L12 Pt$_{3}$Al, biaxial ε$_{∥}$ = -2%, (111) plane
functional: HSEsol
calculated bandgap energy: 0.00 eV

Zr$_{2}$AlC MAX phase in P6$_{3}$/mmc, No. 194
functional: vdW-DF3-opt1
calculated bandgap energy: 0.00 eV

CoNi$_{4}$Cu$_{4}$In$_{3}$ in P3m1, No. 156, at a pressure of 3 GPa
functional: HSE06
calculated bandgap energy: 0.00 eV

C$_{12}$H$_{7}$NO$_{3}$ in P-1, No. 2, at a pressure of 3 GPa
functional: HSE06+D3
calculated bandgap energy: 2.66 eV

FeCoPtAu5 in Pmm2
functional: PBEsol
calculated bandgap energy: 0.00 eV

RbSc$_{5}$Te$_{4}$Se$_{4}$ in Cm, No. 8, biaxial ε$_{∥}$ = +1.2%, (001) plane
functional: HSE06
calculated bandgap energy: 1.42 eV

Nb8Ru in I4/mmm
functional: SG4
calculated bandgap energy: 0.00 eV

InBiTe in Pnma, No. 62
functional: HSE06
calculated bandgap energy: 0.69 eV

Cu4IrNiAl6 in P4mm, at the lattice parameters of Ru4IrNiAl6
functional: HISS
calculated bandgap energy: 0.00 eV

Pt5Se8Te2 in P3m1
functional: HSE12
calculated bandgap energy: 0.00 eV

Cu$_{2}$MnGeS$_{4}$ in I-42m, No. 121
functional: SCAN
calculated bandgap energy: 0.51 eV
experimental value: Cu2MnGeS4 (orthorhombic wurtz-stannite, Pmn21): band gap = 2.21 eV (powder, diffuse reflectance UV-vis-NIR)

IrRu3 in Pm-3m
functional: HSE06
calculated bandgap energy: 0.00 eV

PtAl in P6$_{3}$/mmc, No. 194
functional: HSE06
calculated bandgap energy: 0.00 eV
experimental value: PtAl (cubic chiral B20 (FeSi type), P213): band gap = 0 eV (metallic, no gap)

Cs2Ca2PAs in P4mm
functional: B1WC
calculated bandgap energy: 2.50 eV

Cs$_{3}$RhF$_{6}$ in Fm-3m, No. 225
functional: HSE06
calculated bandgap energy: 4.73 eV

ordered AgCl$_{0.5}$I$_{0.25}$Br$_{0.25}$ in Fmm2, No. 42
functional: GFN1-xTB (tight binding)
calculated bandgap energy: 2.64 eV

NbPtIn in P-62m, No. 189
functional: PBEsol
calculated bandgap energy: 0.00 eV

BaCu$_{2}$O$_{2}$ in I4$_{1}$/amd, No. 141, ε_[100] = -1%, uniaxial
functional: optB88-vdW
calculated bandgap energy: 1.34 eV

TaMoRuRh$_{5}$ in Pmm2, No. 25
functional: BLYP
calculated bandgap energy: 0.00 eV

ZrNi$_{3}$Ge$_{2}$Si$_{2}$ in Pm, No. 6
functional: HSE03+SOC
calculated bandgap energy: 0.00 eV

ordered Si$_{0.2}$Ge$_{0.8}$ in R-3m, No. 166, biaxial ε$_{∥}$ = -1%, (11-20) plane
functional: r2SCAN
calculated bandgap energy: 0.47 eV
experimental value: unstrained Si0.2Ge0.8 (diamond, random alloy, Fd-3m): band gap = 0.85 eV (300 K)

In$_{2}$HfSiO$_{7}$ in Cm, No. 8
functional: WC
calculated bandgap energy: 2.77 eV

AgLiCdSiSe$_{4}$ in I-4, No. 82
functional: r2SCAN
calculated bandgap energy: 1.52 eV

LiAg$_{2}$InCl$_{6}$ in R3, No. 146, at the lattice parameters of LiAg$_{2}$BiCl$_{6}$
functional: HSE06
calculated bandgap energy: 3.43 eV